Simulation summary

- La9Bi5O5 in P4/n: r²SCAN+rVV10 mass density 7.56 g/cc, energy above the convex hull of competing phases -35 meV atom⁻¹, cohesive energy of the solid 5.80 eV per atom, density of states at the Fermi energy 0.35 per eV per atom
- fergusonite TbTaO4: HSE06 (remark: 4f levels left out) calculated direct gap E_g^dir 5.91 eV [measured: band gap = 4.0 eV (optical transmittance)]
- (10-1) Hf2ZrC2 surface in C2/m: r2SCAN adsorption energy of the undissociated NH3 molecule with the r²SCAN meta-GGA -1.11 eV
- HgIn4Te2Se in Cm: HSE06 calculated bandgap 0.94 eV
- CaSnF6 in R-3: r2SCAN volume 17.0 A^3/atom
- AgCuZnSiTe4 in I-4: the study of doping limits (r²SCAN+rVV10, against HSE06's band edges) n-type pinning energy below the CBM 0.76 eV, p-type doping limit above the VBM -0.07 eV
- PdRh2Te6 in C2/m: r²SCAN+rVV10 bulk modulus K 81 GPa
- Sb2Se2S in Pnma: DD-r²SCANH with spin-orbit coupling smallest vertical gap relative to the band gap E_g, both from DD-r2SCANH 0.12 eV
- NdFe2SiC in Cmcm: r2SCAN volume 14.5 A^3/atom
- (331) Cu7Si surface in Fm-3m: r2SCAN surface energy 1.68 J/m²
- Sc2TeO6 in P321: r²SCAN+D4 modulus of elasticity in shear 74 GPa, elastic modulus 193 GPa
- Cu10Hg3Zn2Sn5S20 in C2: HSE06 calculated E_g (with SOC) 0.97 eV, mass density 5.14 g/cc, energy above the convex hull of competing phases 2 meV atom⁻¹
- ZrRh3B in Pm-3m: r2SCAN (remark: −2.62 eV on another face) S adsorption energy (r2SCAN) -3.117 eV
- (103) PbMg8Be7Te16 surface in I-4: r2SCAN surface energy 0.51 J/m²
- Na2PdP2O7 in C2/c: r²SCAN+rVV10 volume 12.5 A^3/atom [measured: volume = 12.96 Å³/atom (diffraction)]
- (20-1) Ba2Rh2Pb surface in C2/c: r2SCAN surface energy 0.64 J/m²
- CuZnGaSe3 in I-42d: r2SCAN bulk modulus K 68 GPa
- (110) chalcopyrite MgSiAs2 surface: r2SCAN (remark: on (110), next to As and Mg) r2SCAN dissociative adsorption energy of H2 (adjacent fragments) 0.76 eV
- ordered Ta0.5Nb0.5O2 in C2/m: HSE06 calculated direct gap E_g^dir 1.23 eV, mass density 6.94 g/cc, energy above the convex hull of competing phases 60 meV atom⁻¹
- Sb2AsS2 in C2/m: HSE06 calculated direct gap E_g^dir 0.88 eV
- tetragonal ZrOS: HSE06 calculated direct gap E_g^dir 1.66 eV, calculated E_g (with SOC) 1.60 eV
- YZnPO in P4/nmm: r²SCAN+rVV10 calculated bandgap 1.60 eV
- (0001) Sr2H3I surface in P-3m1: r²SCAN+rVV10 surface energy 0.54 J/m²
- LiFePO4 in Pnma: r²SCAN+rVV10 volume 10.2 A^3/atom [measured: volume = 10.41 Å³/atom (293 K, diffraction)]
- Eu2IrH4 in I4/mmm: r2SCAN highest magnetic moment on any atom 6.78 Bohr magnetons, volume magnetization μ_0M 1.65 T, spin polarization ratio at the Fermi energy (absolute value) 58 %, FM stabilisation energy against the most favourable competing order 27 meV per magnetic atom
- Ag2HgSnTe4 in I-42m, face: (0 0 1): a learned potential, on slabs that it relaxed and DFT didn't Wulff-averaged surface energy from slabs optimized by a machine learning interatomic potential without DFT relaxation 0.37 J/m², Wulff area fraction of the main facet family from slabs relaxed with a machine-learning potential but not with DFT 38 %, flatness of the Wulff construction from slabs optimized with a machine-learned interatomic potential and not with DFT 1.19, elongation of the equilibrium crystal shape from slabs relaxed with a machine-learned potential rather than DFT 1, sphericity of the equilibrium crystal shape from slabs relaxed with a machine-learning potential rather than DFT 0.93, proportion of the equilibrium habit covered by {001} faces, based on MLP-relaxed slabs without DFT re-relaxation 26.6 %
- bixbyite In2O3, NM calculation: r2SCAN mass density 7.04 g/cc, cohesive energy of the solid 4.51 eV per atom [measured: In2O3 (Ia-3): cohesive energy = 4.49 eV per atom; In2O3 (cubic, Ia-3): density = 7.117 g/cm³]
- ZnMoN2 in P63mc: r2SCAN mass density 7.51 g/cc, cohesive energy of the solid 4.58 eV per atom
- perovskite YScO3: r²SCAN+U+rVV10 net spin moment 0.00 μB per atom
- ordered CaTe0.75S0.25 in P4/mmm: r²SCAN+rVV10 mass density 4.00 g/cc, energy above the convex hull of competing phases 61 meV atom⁻¹, cohesive energy of the solid 4.44 eV per atom
- HfZrN in Pmn2_1, slab: large: RPBE RPBE-calculated hydrogen adsorption energy ΔE_H* -1.18 eV, OH adsorption energy using the revised PBE functional of Hammer, Hansen and Nørskov -2.716 eV, ΔE_H* − ΔE_OH* from RPBE 1.54 eV
- (100) Sc2N surface in Fd-3m: r2SCAN surface energy 1.29 J/m²